[PET-MAD-S 1.6+D3(BJ) (machine-learned potential)] monoclinic C20H14N2S6 [P21/c], under 1.5 GPa: cell volume per atom = 10.6 A^3/atom [lab value: C20H14N2S6 (P21/c) at ambient pressure: volume = 12.11 Å³/atom (271 K, diffraction)]
[DFT (PBEsol)] orthorhombic LaCa3NP2 [Immm]: heat of formation = -1.19 eV per atom